Computed values

The V_B[0] defect in cristobalite-type boron phosphate (pure-element reservoirs, 30-atom supercell) was studied in SevenNet-l3i5 (machine-learned potential), where its formation energy equals 11.14 eV.
The (010) surface of CaLa5 in C2/m (7.5 Å film) was studied in DFT (PBE), where its work function equals 2.79 eV.
The Au_Pd defect in Na2PdC2 in P-3m1 (1 out of 6) was studied in DFT (PBEsol), where its theoretical widest gap near the Fermi level equals 0.584 eV and its theoretical gap between filled and empty levels equals 0.000 eV. In experiments on undoped Na2PdC2 (P-3m1), the smallest direct gap is 2.09 eV (powder, diffuse reflectance).
A neutral Ge vacancy (site 1 of 2) in SnGeSiN4 in Pm (28-atom cell) was studied in DFT (PBEsol), where its mean outward shift of the defect site's first shell of neighbours equals 0.164 Å and its largest shift of a host atom equals 0.401 Å.
The Al_Ge defect in GeSi2N4 in P2_1/m (1 out of 4) was studied in DFT (PBEsol) (remark: doubtful), where its net spin moment of the cell equals 0.282 μB and its largest spin moment on one atom equals 0.106 μB.
The (010) surface of TaW in Cmmm (6.9 Å film) was studied in DFT (r2SCAN), where its work function equals 4.92 eV.
The (10-10) surface of MgCaO2 in R-3m (5.5 Å film) was studied in PBE+D3(BJ), where its theoretical smallest direct gap equals 2.216 eV.
The Nb_Zr defect in Zr2CN in R-3m (1 out of 14) was studied in DFT (r2SCAN), where its lattice constant a equals 3.277 Å, its lattice constant c equals 16.09 Å, its mean distance from the doped site to its 6 nearest neighbours equals 2.294 Å and its change in volume per atom equals -0.973 %.
A freestanding sheet of VSnS4 in P2/m (2-layer) was studied in DFT (LDA), where its work function equals 6.18 eV.
Within r2SCAN+D3(BJ), a freestanding sheet of BiSbSeTe2 in P2_1/m (number of layers: 1) is found to have a mean distance to the nearest neighbour of 2.963 Å, a height between the outermost atoms of 7.167 Å, a lattice constant a of 4.234 Å and a lattice constant b of 7.352 Å.
Within DFT (LDA), Co3PtSi4 in R3 is found to have a theoretical band gap of 0.00 eV.
A (001)-oriented surface of YNbO4 (yttrium niobate) in P2/c (film 10.6 angstroms in thickness) was studied in HSE06@PBE, where its ionization potential equals 8.41 eV.
Within DFT (PBE), Na2Au3 in Immm is found to have a density of states within about 0.2 eV of the Fermi level of 0.234 states/eV per atom, a shear modulus (Hill average) of 13.82 GPa and a Young's modulus (Hill average) of 37.42 GPa.
Within DFT (r2SCAN), TiS in P63/mmc is found to have a formation energy of -1.61 eV per atom. Measurements on TiS (P63/mmc) find a formation enthalpy of -269.8 kJ/mol, or -1.398 eV/atom (thermochemical tables of Kubaschewski et al.).
The (010) surface of Zn5S4Se in Cm (3.8 Å film) was studied in PET-OMAD-S (machine-learned potential), where its surface energy equals 0.40 J/m².
Within DFT (LDA), a freestanding sheet of 3R-molybdenum disulfide (number of layers: 1) is found to have an ionization potential of 6.18 eV. In experiments on MoS2 (2H monolayer, P63/mmc), the ionisation energy is 6.02 eV (monolayer, UPS).
A (0001)-oriented surface of corundum-type indium oxide (film 7.4 angstroms in thickness) was studied in HSE06@PBE, where its ionization potential equals 7.79 eV. Experimentally, In2O3 (Ia-3) has an ionisation energy of 8.15 eV.
Ta3CN2 in Amm2 was studied in rev-vdW-DF2, where its theoretical band gap equals 0.00 eV.
Within DFT (PBEsol), the C_i[0] defect in B20 nickel monosilicide in P2_13 (supercell size: 32 atoms) is found to have a largest shift of a host atom of 0.539 Å.
A neutral P-on-In antisite (site 1 of 4) in In4GaP3As2 in Cm (30-atom cell, from the pure elements) was studied in PBEsol+D3(BJ) (remark: doubtful: it includes the strain energy of another functional's geometry), where its formation energy equals 1.96 eV.
Within DFT (LDA), a (11-20)-oriented surface of ordered Sn0.5Ge0.5 in P6_3/mmc (film 9.7 angstroms in thickness) is found to have a density of states within about 0.2 eV of the Fermi level of 0.546 states/eV per atom.
A slab model of the (0001) surface of Y2O3 (yttrium oxide) (~10 Å thick, outermost Y replaced by Ga) was studied in RPBE, where its theoretical band gap equals 3.98 eV.
Within DFT (PBEsol), KH2OBr3 in Pc is found to have a lattice constant a of 4.402 Å, a lattice constant b of 9.193 Å and a lattice constant c of 8.758 Å.
Within PET-MAD-S 1.6 (machine-learned potential), a (11-20)-oriented surface of MgCdZn2S4 in P3m1 (film 9.9 angstroms in thickness) is found to have a surface energy of 0.48 J/m².
A sheet of ReMoW2S8 was studied in revPBE, where its density of states within about 0.4 eV of the Fermi level equals 0.261 states/eV per atom.
A (001)-oriented surface of Ta2VC3 in Immm (film 4.6 angstroms in thickness) was studied in DFT (PBE), where its work function equals 4.14 eV.
Within DFT (PBEsol), BaGa3Au2 in P-3m1 is found to have a volume of 22.0 Å³ per atom.
The Cu_Zn defect in ZnAg3 in P6_3/mmc (dopant: Cu, 16.7%) was studied in DFT (r2SCAN), where its lattice constant a equals 5.705 Å, its lattice constant c equals 4.645 Å, its mean distance from the doped site to its 12 nearest neighbours equals 2.834 Å and its change in volume per atom equals -0.734 %.
Within DFT (PBE), a (110)-oriented surface of TiAl (titanium aluminide) in Pmmm (film 9.5 angstroms in thickness) (remark: doubtful: it includes the strain energy of another functional's geometry) is found to have a surface energy of 1.42 J/m².
A (010)-oriented surface of ordered W0.5Mo0.5Si2 in Cmmm (film 15.7 angstroms in thickness) was studied in optB88-vdW, where its work function equals 4.52 eV.
Within BLYP, the Hf_Y defect (site 1 of 2) in Y2Sc2AlN5 in R3m (1 out of 6) is found to have a theoretical gap between filled and empty levels of 0.000 eV.
The (110) surface of NbW4 in I4/mmm (4.5 Å film) was studied in DFT (r2SCAN), where its density of states within about 0.2 eV of the Fermi level equals 1.058 states/eV per atom.